{"compound": "AlB2-type TiB2", "method": "r²SCAN", "atomic volume [Å³/atom]": 8.5, "lab value": "volume 8.59 Å³/atom (diffraction)"}
{"compound": "Ag2BC2", "space_group": "No. 139", "method": "GGA-PBEsol", "D(E) averaged from about 0.2 eV below to about 0.2 eV above E_F [states/eV per atom]": 0.345, "elastic stiffness coefficient c11 [GPa]": 186.7, "elastic stiffness coefficient c12 [GPa]": 152.8, "elastic stiffness coefficient c13 [GPa]": 42.04, "elastic stiffness coefficient c33 [GPa]": 87.65, "elastic stiffness coefficient c44 [GPa]": -2.95}
{"compound": "wurtzite ZnS", "space_group": "No. 186", "method": "WC", "calculated energy gap [eV]": 2.15, "lab value": "band gap 3.91 eV (2H, 2 K, gap at Gamma)"}
{"compound": "PtCu3", "space_group": "Pm-3m", "system": "-0.75% biaxial strain in the (111) plane", "method": "r²SCAN", "calculated energy gap [eV]": 0.00, "lab value": "unstrained PtCu3 (ordered L1_2, Pm-3m): band gap 0 eV (metallic, no gap)"}